{"compound": "tetragonal Ni6CuAl", "space_group": "P4/mmm", "method": "r2SCAN+rVV10", "energy of formation [eV/atom]": -0.17}
{"compound": "orthorhombic ordered Sn0.9375Si0.0625O2", "space_group": "Fmmm", "method": "r2SCANh", "calculated band gap [eV]": 2.84}
{"compound": "cubic Na3AsSe3", "space_group": "P213", "method": "HSE06 hybrid DFT", "calculated band gap [eV]": 2.83}
{"compound": "cubic ordered Hg0.25Cd0.75Se", "space_group": "P-43m", "method": "r2SCAN+rVV10", "calculated band gap [eV]": 0.54}
{"compound": "tetragonal ZnAl2Se4", "space_group": "I-4", "observed": "band gap 3.52 eV (13 K, optical energy gap)", "method": "HSE06 hybrid DFT", "calculated least direct gap [eV]": 3.36, "calculated band gap with spin-orbit coupling [eV]": 3.22}
{"compound": "monoclinic CaAu3Ga3", "space_group": "P21/m", "system": "Ne at an interstitial site (Ne_i)", "method": "r2SCAN meta-GGA", "remark": "with the framework broken", "binding energy of one added Ne atom [eV]": -1.51}
{"compound": "tetragonal ordered Mg0.8Cd0.2Te", "space_group": "I-4", "method": "derived from HSE06, and from the study of doping limits (r2SCAN, against HSE06's band edges)", "span between the two doping limits [eV]": 2.50}
{"compound": "tetragonal MgBe4Te5", "space_group": "I-4m2", "method": "r2SCAN+rVV10", "net moment [μB/atom]": 0.00}